DFT results

DFT (PBEsol) gives IrAl$_{2}$ in P4/mmm an ab-plane electron-phonon resistivity at 300 K of 7.976 μΩ-cm, a ρ$_{c}$ (phonon-limited, 300 K) of 15.73 μΩ-cm, a total EPC strength λ of 0.482 and a mean free path l$_{e}$ of conduction electrons at 300 K of 15.16 nm.
DFT (PBEsol) gives PdPtSn$_{2}$ in P$\bar{3}$m1 an average DOS within approximately ±0.2 eV of the Fermi level of 0.405 states/eV per atom, a mean Fermi velocity ⟨v$_{F}$⟩ of 8.981 10⁵ m/s, a G$_{VRH}$ of 39.78 GPa, a Young's modulus (Voigt–Reuss–Hill average) of 108.5 GPa, an elastic constant C$_{11}$ of 164.2 GPa and an elastic constant C$_{12}$ of 125.6 GPa.
DFT (PBEsol) gives Ta$_{3}$HfC$_{4}$ in P4/mmm an electron-phonon resistivity at 300 K of 19.5 μΩ-cm.
DFT (PBE) gives B32 LiAl ((001)-plane biaxial strain: +1%) an average DOS within approximately ±0.2 eV of the Fermi level of 0.176 states/eV per atom, a mean Fermi velocity ⟨v$_{F}$⟩ of 5.674 10⁵ m/s, a polarization-averaged intraband plasma energy of 3.019 eV, a basal-plane Drude plasma energy ħω_p of 3.180 eV, a bare c-axis plasma frequency ω$_{p}$,c of 2.668 eV and an orientation-averaged ρλ product of 32.98 10⁻¹⁶ Ω m².
r2SCAN meta-GGA predicts that NbWMo2 in Fm-3m has an electron-phonon resistivity at 300 K of 5.1 μΩ-cm.
DFT-LDA predicts that purple plague (AuAl2) in Fm-3m (+2% biaxial strain in the (001) plane, other dimensions held) has an average DOS within approximately ±0.2 eV of the Fermi level of 0.306 states/eV per atom, a mean Fermi velocity ⟨v$_{F}$⟩ of 10.80 10⁵ m/s, a strain energy of 10.92 meV per atom and a ⟨σ$_{∥}$⟩ (tension positive) of 4.750 GPa.
SCAN gives hcp Ru in P63/mmc a calculated electronic band gap of 0.00 eV. As measured, it has a band gap of 0 eV (a metal, no gap).
PBE0 gives Ge$_{3}$Si in P$\bar{4}$m2 a calculated electronic band gap of 1.52 eV.